When Rb4FeBi2 (space group P63/mmc) is calculated with PBE, the cell length a is 6.468 angstrom and the c-axis lattice parameter is 18.10 angstrom.

When TaNbGe₄ (space group F222) is calculated with PBEsol, the formation energy from the elements is -0.34 eV atom⁻¹.

We ran PBE on alpha-AlH₃ and found that its volume is 8.6 A^3/atom. In the lab, AlH3 (Pnnm) shows a volume of 9.52 Å³/atom (293 K, diffraction).

When cubic Laves phase CaAl₂ is calculated with AM05, the volume is 20.8 A^3/atom. When CaAl2 (Fd-3m) is measured, the volume is 21.49 Å³/atom (diffraction).